Compound; Space group; Case; experiment; Method; Remark; Result
Pd5Pt2Rh; I4/mmm; -; -; PBE; -; calculated band gap 0.00 eV
Ir6TmW; P4/mmm; -; -; r2SCAN; 4f moments left out; net magnetic moment μ 0.00 μB/atom
cubic HfO3Pb; -; -; HfO3Pb (Pbam): volume = 14.12 Å³/atom (diffraction); HSE06; -; volume per atom 14.1 Å³/atom
Cl9Cs3Hg2Mn; R-3m; -; -; r²SCAN+U+rVV10; the magnetic order is undecided; net magnetic moment μ 0.00 μB/atom
WO3; P21/c; -; -; r2SCAN; -; "shear modulus 48 GPa; tensile modulus 108 GPa"
Li2W2P3Cl; R-3m; -; -; r2SCAN; -; volume per atom 15.3 Å³/atom
Ba2CrO6Ru; P6_3mc; -; -; PBE+U; -; crystal density 6.34 g/cm3
BNaO4Si; I-4; -; -; r2SCAN; -; calculated band gap 6.65 eV
LiO4ScZr; Pmn2_1; -; -; r2SCAN; -; "crystal density 4.12 g/cm3; E_coh per atom 6.65 eV atom⁻¹"
Al2CaPd; Cmcm; -; -; r2SCAN; -; calculated band gap 0.00 eV
Co2Hf6Ni6Sc3; P-31m; -; -; r2SCAN; -; net magnetic moment μ 0.00 μB/atom
CrLiO4Rb; P6_3; -; -; PBE; -; calculated direct band gap 2.95 eV
tetragonal ZrOS; P4/nmm; -; ZrOS (P213): volume = 15.40 Å³/atom (diffraction); PBE; -; volume per atom 13.9 Å³/atom
Li3Mg2N3Zn; I-4m2; -; -; HSE06; -; calculated direct band gap 3.04 eV
Ru8B7P; Pmm2; -; -; r2SCAN; -; "crystal density 9.05 g/cm3; E_coh per atom 6.42 eV atom⁻¹; density of states at the Fermi level 0.313 per eV per atom"
ScF3; Pm-3m; compare: structure; volume = 16.15 Å³/atom (300 K, diffraction), formation enthalpy = -1612 kJ/mol; PBEsol; -; "volume calculated with the PBEsol functional 16.25 Å³/atom; E_f (PBEsol) -3.971 eV atom⁻¹"
Cu2(SO4)3; R-3; -; -; r2SCAN; -; calculated direct band gap 0.78 eV
CsF3V; R-3m; -; -; HSE06; -; volume per atom 17.6 Å³/atom
Cl5OPS; P-1; -; -; r²SCAN+D4; -; net magnetic moment μ 0.00 μB/atom
BrCl2Ni; P-1; -; -; r²SCAN+rVV10; -; "crystal density 3.63 g/cm3; energy relative to the most stable decomposition products 53 meV atom⁻¹; E_coh per atom 3.05 eV atom⁻¹"
cubic Hf3N4; I-43d; -; density = 13.06 g/cm³ (cubic (c-Hf3N4)); r2SCAN; -; "crystal density 13.02 g/cm3; energy relative to the most stable decomposition products 87 meV atom⁻¹; E_coh per atom 7.25 eV atom⁻¹"
RuOF2; C2/m; -; -; r²SCAN+rVV10; -; "largest site-resolved magnetic moment 1.04 Bohr magnetons; spontaneous magnetization 0.04 T; magnitude of the spin polarisation P at the Fermi energy 6 %; min(E_non-FM) − E_FM -97 meV per magnetic atom"
CaHfLu2O6; Pc; -; -; r²SCANh; -; "calculated direct band gap 6.42 eV; calculated band gap with SOC 6.37 eV; crystal density 8.58 g/cm3; energy relative to the most stable decomposition products 47 meV atom⁻¹"
MgNa4O3; P-1; -; -; r2SCAN; -; volume per atom 13.9 Å³/atom
Ba2CuO2Cl2; P21/m; -; -; r²SCAN+rVV10; -; "crystal density 4.72 g/cm3; energy relative to the most stable decomposition products 89 meV atom⁻¹; E_coh per atom 4.75 eV atom⁻¹"
AuHgITe; Pbcm; -; -; r²SCAN+rVV10; -; heat of formation -0.14 eV atom⁻¹
MnS5Zn4; P3m1; -; -; r2SCAN; -; volume per atom 19.9 Å³/atom
CsCr2F6; Imma; -; -; r2SCAN; -; volume per atom 15.9 Å³/atom
BCs3P2; C2/c; -; BCs3P2 (monoclinic): density = 3.548 g/cm³ (single crystal, X-ray density); r2SCAN; -; "crystal density 3.36 g/cm3; energy relative to the most stable decomposition products 28 meV atom⁻¹; E_coh per atom 3.05 eV atom⁻¹"
ScNi2Al3; P4/mmm; -; -; r2SCAN; -; "crystal density 4.70 g/cm3; energy relative to the most stable decomposition products 125 meV atom⁻¹; E_coh per atom 4.58 eV atom⁻¹; density of states at the Fermi level 0.51 per eV per atom"
Ra3SrTe4; Pm-3m; -; -; r²SCAN+rVV10; -; "crystal density 5.91 g/cm3; energy relative to the most stable decomposition products 39 meV atom⁻¹; E_coh per atom 4.09 eV atom⁻¹"
O2Rb2; P4_2/mnm; -; -; HSE06; -; calculated band gap 2.40 eV